DFT results

| compound | space group | system | lab value | functional | remark | result |
|---|---|---|---|---|---|---|
| VTaGe | I4/mmm | - | - | HSE12s | - | N(E) within ~0.2 eV of E_F 0.495 states/eV per atom |
| PdZr2 | I4/mcm | - | - | DFT (r2SCAN) | without LO-TO splitting | maximum zone-center phonon frequency (no LO-TO splitting) 229 cm^-1 |
| HgMn4S2Te3 | R3m | - | - | r2SCAN+rVV10 | not the ground state | net spin moment 2.00 μ_B/atom |
| Zn2AsBr | P-4m2 | - | - | hybrid DFT (HSE06) | - | calculated E_g^dir 2.166 eV |
| CsO3Cl | R3m | - | density = 3.57 g/cm³ (hexagonal, 298 K), a = 6.424, c = 8.254 Å (298 K, X-ray diffraction) | hybrid DFT (HSE06) | - | mass per unit volume 3.480 g/cc; average nearest-neighbor distance 1.833 Å; unit cell dimension a 6.447 Å; unit-cell edge length c 8.604 Å; average distance from the Cl site to its 3 nearest neighbors 1.474 Å |
| B3 aluminum phosphide | - | +3.6% uniaxial deformation along [111] | unstrained AlP (cubic, F-43m): density = 2.4 g/cm³ (300 K); unstrained AlP (sphalerite, F-43m): a = 5.451 Å (298 K) | DFT (r2SCAN) | - | unit cell dimension a 5.521 Å; mass per unit volume 2.290 g/cc; average nearest-neighbor distance 2.380 Å; shortest Al–X distance (X in the first shell) 2.380 Å; distance from aluminum to the furthest atom in its first coordination sphere 2.424 Å; mean ε_trans -0.675 % |
| Mg2CdOTe2 | C222 | - | - | hybrid DFT (HSE06) | - | calculated E_gap 0.00 eV |
| Ti2C | Fd-3m | - | - | DFT-PBEsol | without LO-TO splitting | maximum zone-center phonon frequency (no LO-TO splitting) 724 cm^-1 |
| ZnRhMg4 | P4/mmm | - | - | SevenNet-l3i5 (machine-learned potential) | - | lowest Γ-point phonon frequency excluding acoustic modes (imaginary reported as negative) 58.12 cm^-1 |
| Cu2Pt2AsPS4 | Cm | - | - | DFT-PBEsol | - | lowest Γ-point phonon frequency excluding acoustic modes (imaginary reported as negative) 84.80 cm^-1 |
| AlInSc2N4 | R-3m | +2% uniaxial deformation along [0001] | - | DFT (LDA) | - | strain energy per atom 5.042 meV atom⁻¹; tension-positive uniaxial stress 7.962 GPa |
| InGa3P2As2 | Cm | - | - | DFT (r2SCAN) | - | lowest Γ-point phonon frequency excluding acoustic modes (imaginary reported as negative) 61.90 cm^-1 |
| CdZn2BeS4 | P-42m | in the BeZn2CdSe4 lattice | - | DFT (r2SCAN) | - | static dielectric constant 11.4 |
| PtSr3O4 | I4/mmm | - | - | DFT (r2SCAN) | - | volume per atom 15.8 A^3/atom |
| AlGaSb2 | I-42d | - | - | B3PW91 | - | calculated E_gap 1.71 eV |
| ScInAl2N4 | P-4m2 | +2.4% biaxial strain in the (100) plane, other dimensions held | - | DFT-PBEsol | - | calculated E_g^dir 1.687 eV |